compound  space group  case  method  remark  result  experiment
SnPtS2Se2  P2/m  -  PBE+D3(BJ)  -  theoretical electronic band gap 0.3 eV  -
aluminum phosphide (AlP)  R-3m  -  PBE+D3(BJ)  -  theoretical electronic band gap 0.7 eV  AlP (cubic, F-43m): band gap = 2.42 eV
barium manganese antimonide (BaMnSb2)  I4/mmm  -  HSE03  -  maximum local spin moment 4.234 μ_B  ordered moment = 3.95 μB (for Mn, at 4 K, by neutron diffraction, on a single crystal)
rhenium iron boride (ReFeB8)  C2/m  -  GGA-PBE  -  crystal density 6.863 g/cc; average distance from each atom to its closest neighbor 1.792 Å; cell length a 7.313 Å; cell parameter along the b axis 3.029 Å; c-axis length 7.249 Å; interaxial angle β in the conventional cell 98.01 °  -
B2 Ga2 In1 N5  I-4m2  -  PET-MAD-S 1.6 (machine-learned potential)  -  lowest optical-branch frequency at the BZ center (negative for an imaginary mode) 92.37 1/cm  -
tin molybdenum selenide (SnMo3Se8)  Imm2  -  rev-vdW-DF2  -  D(E) averaged from about 0.4 eV below to about 0.4 eV above EF 0.269 states/eV per atom  -
elpasolite K2NaAlF6  -  (111) biaxial strain, ε = +0.75%  GGA-PBE  -  cell length a 8.286 Å; crystal density 2.828 g/cc; average distance from each atom to its closest neighbor 2.102 Å; shortest F–X distance (X in the first shell) 1.841 Å; d_max from F to its first coordination shell 1.841 Å; ε⊥ (normal to the (111) plane) -0.522 %  unstrained K2NaAlF6 (cubic elpasolite, Fm-3m): a = 8.122 Å; unstrained K2NaAlF6 (elpasolite, Fm-3m): density = 2.99 g/cm³ (measured specific gravity)
ordered Cd0.25Hg0.75S  P3m1  -  GGA-PBEsol  without LO-TO splitting  highest Γ-point phonon frequency 288 1/cm  -
barium zirconium tin oxide (Ba2ZrSnO6)  P4/mmm  -  GGA-PBEsol  -  theoretical electronic band gap 2.7 eV  BaZr0.5Sn0.5O3 (alloy, Pm-3m): band gap = 4.2 eV (UV-vis diffuse reflectance at room temperature)
ordered Hf0.5Zr0.5O2  Pban  -  GGA-PBEsol  -  atomic volume 11 Å³ per atom  -
vanadium chromium selenide (VCrSe2)  C2/m  uniaxially strained by +1.2% along [010]  GGA-PBE  -  net magnetic moment μ 0.0 μ_B/atom  -
ordered PbGeSe0.5Te1.5  Pmmm  -  r²SCAN  -  crystal density 7.110 g/cc; average distance from each atom to its closest neighbor 3.061 Å; cell length a 4.366 Å; cell parameter along the b axis 6.252 Å; c-axis length 8.739 Å; Ge-site bond length averaged over the 6 nearest neighbours 3.101 Å  -